Calculations on monoclinic FeOSe (No. 14) (at 10 GPa) with HSE yield a volume of 11.4 Å³/atom.

Calculations on cubic GeOPb<sub>3</sub> (No. 221) with GGA-PBEsol yield a volume of 24.0 Å³/atom.

With PET-OMat-S (machine-learned potential), we obtain for tetragonal CdIr<sub>3</sub>La<sub>2</sub>Si<sub>4</sub> (No. 115) (at 1.5 GPa) a volume of 18.5 Å³/atom.

Calculations on HP3-S<sub>2</sub>Si with PET-MAD-S 1.6 (machine-learned potential) yield a volume of 22.4 Å³/atom. As measured, it has a volume of 21.34 Å³/atom (diffraction).

With r²SCAN, we obtain for TcPt3O6 (Cmmm) (+3% biaxial strain in the (010) plane) a volume of 11.7 Å³/atom.

With r2SCAN+D3(BJ), we obtain for monoclinic NbPtSn<sub>2</sub>Te<sub>8</sub> (No. 10) a volume of 29.8 Å³/atom.

With TM, we obtain for tetragonal Co<sub>2</sub>CuW (No. 139) a volume of 11.6 Å³/atom.

Calculations on delafossite AlCuO<sub>2</sub> (No. 166) (+2% uniaxial strain along [0001]) with LAK yield a volume of 10.3 Å³/atom. Measurements on unstrained AlCuO2 (R-3m) find a volume of 10.04 Å³/atom (diffraction).